At the LDA level, NaMnF3 (space group Pnma) shows a bulk modulus B_0 of 76 GPa.
When ZnO (P63mc) is measured, the bulk modulus is 139.9 GPa (ultrasonics). At the vdW-DF2 level, wurtzite ZnO (space group No. 186) shows a bulk modulus B_0 of 116 GPa.
As measured, Cs2CrO4 (Pnma) has a formation enthalpy of -341.57 kcal/mol (298 K). At the BEEF-vdW level, Cs2CrO4 (space group Pnma) shows a formation enthalpy of -2.11 eV atom⁻¹.
Experimentally, Ge (Fd-3m) has a bulk modulus of 77.2 GPa (diamond, 298 K). At the r²SCAN0 level, diamond-cubic Ge (space group No. 227) shows a bulk modulus B_0 of 80 GPa.
When EuTe (Fm-3m) is measured, the highest zone-centre phonon is 109.5 cm⁻¹ (film, 5 K, far-infrared transmission). At the r²SCAN0 level, rock-salt EuTe (remark: without LO-TO splitting) shows a highest-frequency Γ mode without LO–TO splitting of 104 cm^-1.
Experiment gives Cu2MgSiS4 (Pmn21) a = 7.563, b = 6.448, c = 6.179 Å (single crystal, single-crystal X-ray diffraction, on the paper's own axes). According to HSE06, wurtz-stannite Cu₂MgSiS₄ has a cell parameter a of 7.572 Å, a lattice constant b of 6.470 Å and a c lattice constant of 6.198 Å.
In the lab, Pb5Ge3O11 (P3) shows a bulk modulus of 39.44 GPa (trigonal, single crystal, 298 K, Hill average of single-crystal constants, adiabatic, resonance). At the BLYP level, Pb5Ge3O11 (space group P3) shows a bulk modulus B_0 of 26 GPa.
According to mBJ, monoclinic GdCd₄O(BO₃)₃ (space group No. 8) (single point on the r2SCAN geometry) has a calculated bandgap of 3.75 eV.
In the lab, WSe2 (P63/mmc) shows a = 3.29, c = 12.95 Å (hexagonal). At the SCAN level, 2H-WSe₂ shows a cell parameter a of 3.295 Å and a c lattice constant of 13.575 Å.
Experiment gives Cs (Im-3m) a longitudinal speed of sound of 1090 m/s (295 K), a transverse speed of sound of 590 m/s, or 0.59 km/s (at 12 MHz) and a Debye temperature of 39 K (calorimetric, low-temperature value, T < theta/100). According to rVV10, Cs (space group Fm-3m) has a speed of sound for longitudinal waves of 1.29 km s⁻¹, a transverse elastic wave velocity of 0.622 km s⁻¹ and a Debye temperature (Θ_D) of 42.3 K.
In experiments on Pt5Se4 (P21/c), a = 6.584, b = 4.602, c = 11.1 Å (single crystal, X-ray diffraction, on the paper's own axes). According to AM05, monoclinic Pt₅Se₄ (space group No. 14) has a cell parameter a of 6.548 Å, a lattice constant b of 4.637 Å, a c lattice constant of 11.080 Å and an angle between the a and c axes of 101.30 °.
Measurements on WO3 (P21/c) find a formation enthalpy of -201.45 kcal/mol, or -2.1839 eV/atom (298 K, yellow form). According to PBEsol, monoclinic WO₃ (space group No. 14) has a formation enthalpy of -2.20 eV atom⁻¹.
Experimentally, K3Ta2AsS11 (Cc) has a volume of 24.22 Å³/atom (100 K, diffraction). At the optB86b-vdW level, monoclinic K₃Ta₂AsS₁₁ (space group No. 9) shows an average volume per atom of 24.2 Å³/atom.
According to r²SCAN-L, monoclinic CsSbSe₂ (space group No. 14) has a cell parameter a of 7.875 Å, a lattice constant b of 10.227 Å, a c lattice constant of 7.454 Å and an angle between the a and c axes of 101.72 °.
In experiments on Ca3Cr2Si3O12 (Ia-3d), the volume is 10.79 Å³/atom (diffraction). According to HSE06+D3, Ca₃Cr₂Si₃O₁₂ garnet has an average volume per atom of 10.6 Å³/atom.
According to LDA, Ti5Si3 (space group P63/mcm) has a total magnetic moment per atom of 0.00 μB per atom.
At the PBEsol level, CsCl-type TiNi shows a Ti spin moment of 0.00 Bohr magnetons and a Ni spin moment of 0.00 Bohr magnetons.
Measurements on PtSn (P63/mmc) find a = 4.1, c = 5.42 Å (NiAs type). At the OFR2 level, NiAs-type PtSn (space group P63/mmc) shows a cell parameter a of 4.122 Å and a c lattice constant of 5.447 Å.
According to MS2, trigonal Cs₃Sb₂Br₉ (space group No. 164) has a formation enthalpy of -1.25 eV atom⁻¹.
According to vdW-DF3-opt2, Li2EuGeS4 (space group I-42m) has a Eu spin moment of 6.78 Bohr magnetons.
At the revPBE level, tetragonal ZrAu₂ (space group No. 139) shows a formation enthalpy of -0.59 eV atom⁻¹.
As measured, ZnGeN2 (Pna21) has a band gap of 3.3 eV (approximate value). According to HISS, orthorhombic ZnGeN₂ (single point on the r2SCAN geometry) has a calculated bandgap of 4.11 eV.
Experiment gives CrB2 (P6/mmm) a C33 of 343.3 GPa (single crystal, 300 K, rectangular parallelepiped resonance), a C44 of 143.1 GPa (single crystal, 300 K, rectangular parallelepiped resonance) and a C66 of 233.2 GPa (single crystal, 300 K, rectangular parallelepiped resonance). According to PBE+D3, AlB2-type CrB₂ has an elastic tensor component C33 of 469 GPa, an elastic tensor component C44 of 171 GPa and an elastic tensor component C66 of 248 GPa.
Experimentally, ScCl3 (R-3) has a = 6.378, c = 17.79 Å (293 K, diffraction). At the revPBE+D3 level, rhombohedral ScCl₃ (space group No. 148) shows a cell parameter a of 6.321 Å and a c lattice constant of 17.451 Å.